BiSbSe3, 2D sheet / HSE / electron affinity 4.92 eV
BiP3 (bismuth phosphide) (R-3m), at 2 gigapascals / GGA-PBE / DOS near E_F (about ±0.2 eV) 0.288 states/eV per atom
NaCl-type indium arsenide / PBE+D3(BJ) (remark: without LO-TO splitting) / highest Γ-point phonon frequency 123 cm^-1; vs lab value: InAs (F-43m): highest zone-centre phonon 216.3 cm⁻¹ (Raman line scan)
Ti-Ta-Al compound TiTaAl6 (P4/mmm), (001) plane strained biaxially by +0.5% / GGA-PBE / volume 16.1 Å^3/atom
NbSSe (R3m), +1.6% (0001) biaxial strain, out-of-plane dimension fixed / PBE+D3(BJ) / calculated bandgap energy 0.00 eV
Nb-Mn-Co compound Nb2MnCo3 (P6_3/mmc) / PET-OMat-S (machine-learned potential) / min. optical phonon freq. at Γ (imag. as negative) 83.41 cm^-1
BaPbZr2O6 (barium lead zirconium oxide) (I4mm) / HSE / calculated minimum direct energy gap 4.952 eV
Fe-Co-Ni compound FeCoNi (P3m1) / MEAM (force field) / volume 11.3 Å^3/atom
Ag2PbGeSe4 (I-4), +2% uniaxial strain along [110] / MACE-MPA-0 (machine-learned potential) / volume 29.9 Å^3/atom
titanium dioxide (P6_222) / r²SCAN (remark: doubtful) / direction-averaged hole mass m_h (harmonic mean) 1.701 m0; vs lab value: TiO2 (anatase, I41/amd): hole mass 0.8 m_e (298 K)
CuSe (Cmcm) / MACE-MPA-0 (machine-learned potential) / volume 20.3 Å^3/atom; vs lab value: CuSe (P63/mmc): volume 19.31 Å³/atom (diffraction)
Hf3Ti2CrN6 (hafnium titanium chromium nitride) (Pm) / DFT-LDA (remark: doubtful: it includes the strain energy of another functional's geometry) / heat of formation -1.85 eV/atom
Na2PdC2 (P-3m1), +1% biaxial strain in the (0001) plane / HSE06@PBE / calculated bandgap energy 1.62 eV; vs lab value: unstrained Na2PdC2 (P-3m1): smallest direct gap 2.09 eV (powder, diffuse reflectance)
β-molybdenum digermanide (I4/mmm), (001) plane strained biaxially by -0.5% / GGA-PBEsol (remark: without LO-TO splitting) / highest Γ-point phonon frequency 264 cm^-1
TiGeSiO6 (P2), -3% biaxial strain in the (001) plane / HSE / calculated bandgap energy 6.11 eV
ordered W0.5Mo0.5Se2 (P-6m2), (0001) plane strained biaxially by +1.6% / PBE0@PBE / calculated minimum direct energy gap 2.466 eV; vs lab value: unstrained W0.5Mo0.5Se2 (alloy, P63/mmc): smallest direct gap 1.56 eV (optical absorption at room temperature)